DFT results

We ran GFN1-xTB (tight binding) on ω-niobium (+1.5% uniaxial strain along [1-100]) and found that its atomic volume is 19.8 Å3/atom. In experiments on unstrained Nb (Im-3m), the volume is 17.98 Å³/atom (diffraction). We ran PBEsol on tetragonal Sc₃Ir₂Ag (P4/mmm) and found that its lowest zone-center optical phonon frequency (negative if imaginary) is 76.95 cm^-1.